Simulation summary

* rhombohedral Si2CGe [R3m], +0.5% biaxial strain in the (0001) plane: DFT (PBE) cell parameter a 3.476 Å, c 17.81 Å, theoretical density 3.764 g/cm3, nearest-neighbor distance averaged over all atoms 2.048 Å, shortest C–neighbor distance in the first coordination shell 1.915 Å, maximum first-shell C–neighbour separation r_max 2.078 Å
* CdI2-type MgI2 [P-3m1], +1% biaxial strain in the (0001) plane: PBE+D3(BJ) cell parameter a 4.162 Å, c 6.787 Å, theoretical density 4.535 g/cm3, nearest-neighbor distance averaged over all atoms 2.922 Å, shortest I–neighbor distance in the first coordination shell 2.922 Å, maximum first-shell I–neighbour separation r_max 2.922 Å [experiment: unstrained MgI2 (P-3m1): a = 4.154, c = 6.862 Å (150 K, diffraction), density = 4.43 g/cm³ (observed density)]
* monoclinic GaIn2N3 [Pm]: DFT (PBEsol) cell parameter a 5.925 Å, length of lattice vector b 3.399 Å, c 8.364 Å, theoretical density 6.730 g/cm3, nearest-neighbor distance averaged over all atoms 2.034 Å, lattice angle β of the conventional cell 90.36 deg
* orthorhombic Mo5Ti3N8 [Pmm2], +3% uniaxial strain along [001]: r2SCAN meta-GGA cell parameter a 2.842 Å, length of lattice vector b 11.11 Å, c 5.092 Å, theoretical density 7.596 g/cm3, nearest-neighbor distance averaged over all atoms 2.151 Å, shortest Ti–neighbor distance in the first coordination shell 2.150 Å